With DFT-PBEsol, we obtain for Cd1 O6 Re1 Sr2 (Fm-3m, no. 225) a formation energy from the elements of -2.2 eV/atom.
With DFT-PBEsol, we obtain for ordered Sn0.5Si0.5O2 (Cmmm, no. 65) (-1.5% biaxial strain in the (100) plane) an E(ε) − E(0) of 8.051 meV per atom and an average in-plane normal stress (+ tensile, − compressive) of -8.478 GPa.
Calculations on a freestanding sheet of Cu1 Se1 with DFT (LDA) (remark: without LO-TO splitting) yield a highest Γ-point phonon frequency of 237 1/cm.
Calculations on C1 Cr1 Nb1 Si1 (Pmm2, no. 25) with DFT-PBEsol yield a lowest optical-branch frequency at the BZ center (negative for an imaginary mode) of 119.7 1/cm.
With DFT-PBEsol, we obtain for ScGaN2 (Pna21) a formation energy from the elements of -1.2 eV/atom.
With DFT-PBEsol, we obtain for Be2 Na2 O3 (P2_1/c, no. 14) (+2.25% shear strain between [001] and [010]) (remark: without LO-TO splitting) a highest Γ-point phonon frequency of 823 1/cm.
Calculations on Au1 Pb4 Rh1 (I422, no. 97) (+2% biaxial strain in the (001) plane) with DFT-PBE yield an ε_⊥ (normal to the (001) plane) of -1.672 %.
Calculations on ordered Hf0.75Ti0.25O2 (P2/m, no. 10) (+1% biaxial strain in the (100) plane) with DFT-PBE yield a lattice parameter a of 4.751 Å, a b of 3.218 Å, a unit-cell parameter c of 9.720 Å, a ρ_calc of 7.950 g cm⁻³, a mean NN distance of 2.053 Å and a smallest first-neighbour distance of titanium of 1.966 Å.
Experimentally, As (R-3m) has a volume of 21.33 Å³/atom (78 K, diffraction). Calculations on As (Pm-3m, no. 221) with optB88-vdW yield a cell volume per atom of 22 Å^3/atom.
In experiments on BiOCl (P4/nmm), the band gap is 3.4 eV (optical gap). With HSE06@PBE, we obtain for tetragonal BiOCl a calculated bandgap energy of 3.6 eV.
With DFT-PBEsol, we obtain for HfZrN2 (P3m1) a ρ_calc of 10.67 g cm⁻³, a mean NN distance of 2.245 Å, a lattice parameter a of 3.199 Å and a unit-cell parameter c of 15.69 Å.
As measured, La3 Ni4 Si4 (Immm) has a band gap of 0 eV (a metal, no gap). Calculations on La3 Ni4 Si4 (Immm, no. 71) with DFT (LDA) yield a calculated bandgap energy of 0.0 eV.
With HSE06@PBE, we obtain for a freestanding sheet of As1 Br1 W1 (+0.5% biaxial strain in its plane) (remark: doubtful) an ionization potential of 6.1 eV.
Calculations on Ce1 Co2 La1 Si2 (P4mm, no. 99) (+0.5% biaxial strain in the (001) plane) with DFT-PBEsol yield a lattice parameter a of 4.003 Å, a unit-cell parameter c of 6.870 Å, a ρ_calc of 6.835 g cm⁻³, a mean NN distance of 2.527 Å, a smallest first-neighbour distance of cobalt of 2.302 Å and a distance from cobalt to the furthest atom in its first coordination sphere of 2.330 Å.
With r2SCAN+rVV10, we obtain for ordered In2S1.5Te1.5 (C2/m, no. 12) (+2% biaxial strain in the (100) plane, other dimensions held) a N(E) within ~0.2 eV of E_F of 0.098 states/eV per atom, an E(ε) − E(0) of 7.726 meV per atom and an average in-plane normal stress (+ tensile, − compressive) of 2.144 GPa.
Calculations on GaAl4PAs4 (R3m) (-1% biaxial strain in the (0001) plane) with DFT-PBE yield a cell volume per atom of 23 Å^3/atom.
Calculations on Ga3 In1 P6 Tl2 (P-4m2, no. 115) with DFT-PBEsol yield a formation energy from the elements of -0.1 eV/atom.
With DFT (LDA), we obtain for C7 Si5 (Cm, no. 8) (-1% biaxial strain in the (010) plane) a calculated bandgap energy of 0.0 eV.
Calculations on H1 Ni2 (R-3m, no. 166) with optB88-vdW yield a calculated bandgap energy of 0.0 eV.
With DFT-r2SCAN, we obtain for Ti3P2S3 (P-62m) (-1.5% biaxial strain in the (0001) plane) a N(E) within ~0.2 eV of E_F of 0.217 states/eV per atom.
Calculations on ordered Mg0.4Zn0.6O (R3m, no. 160) with SevenNet-0 (machine-learned potential) yield a C44 of 35.60 GPa, a Poisson's ratio (Voigt–Reuss–Hill average) of 0.348, a longitudinal sound velocity v_l (polycrystalline) of 6.388 km/s, a S-wave velocity of the polycrystalline material of 3.084 km/s and a Debye temperature derived from elastic moduli of 446.3 K.
With EAM (force field), we obtain for Ta4Co7Cu (C2/m) (remark: without LO-TO splitting) a highest Γ-point phonon frequency of 420 1/cm.
Calculations on Se2MoO9 (Cmmm) (at 6 GPa) with DFT-PBEsol (remark: doubtful) yield a N(E) within ~0.4 eV of E_F of 0.207 states/eV per atom.
With CHGNet 0.3.0 (machine-learned potential), we obtain for chalcopyrite ZnGeP2 a Voigt–Reuss–Hill shear modulus of 8.98 GPa, an E_VRH of 25.61 GPa, a C11 of 74.17 GPa, a C12 of 59.01 GPa, a C13 of 51.70 GPa and a C33 of 58.00 GPa.
Calculations on Be3InPSb2 (P-6m2) (on the lattice of Be3InPAs2) with DFT-r2SCAN yield a N(E) within ~0.2 eV of E_F of 0.215 states/eV per atom.
With DFT-r2SCAN, we obtain for TiNi2In (Fm-3m) (-0.75% biaxial strain in the (001) plane) a ρ_calc of 8.346 g cm⁻³, a mean NN distance of 2.626 Å, a smallest first-neighbour distance of indium of 2.626 Å, a distance from indium to the furthest atom in its first coordination sphere of 2.626 Å and an ε_⊥ (normal to the (001) plane) of 1.087 %.
With HSEsol, we obtain for a freestanding sheet of Cr1 Ta1 Te4 a max. atomic spin moment m_s of 3.134 μB.
With SevenNet-l3i5 (machine-learned potential), we obtain for Ge6 Si5 Sn1 (P3m1, no. 156) a formation energy from the elements of 0.0 eV/atom.
Calculations on O4 Sb2 Sn1 (R-3m, no. 166) (at 2 GPa) with PBE+D3(BJ) yield a lattice parameter a of 3.524 Å, a unit-cell parameter c of 30.03 Å, a ρ_calc of 6.575 g cm⁻³, a mean NN distance of 2.326 Å, a smallest first-neighbour distance of oxygen of 2.210 Å and a distance from oxygen to the furthest atom in its first coordination sphere of 2.577 Å.
Calculations on Mo2 N3 W1 (C2/m, no. 12) with DFT-r2SCAN yield a N(E) within ~0.4 eV of E_F of 0.434 states/eV per atom.
Experimentally, ZnSe (P63mc) has a = 3.98, c = 6.53 Å (wurtzite) and a density of 5.28 g/cm³ (wurtzite). Calculations on wurtzite ZnSe (P6_3mc, no. 186) with DFT-PBEsol yield a lattice parameter a of 3.980 Å, a unit-cell parameter c of 6.539 Å, a ρ_calc of 5.345 g cm⁻³, a mean NN distance of 2.441 Å, a smallest first-neighbour distance of zinc of 2.441 Å and a distance from zinc to the furthest atom in its first coordination sphere of 2.446 Å.
With DFT-PBE, we obtain for Nb1 Si6 Ta2 (C222, no. 21) (+1% biaxial strain in the (001) plane) a calculated bandgap energy of 0.0 eV.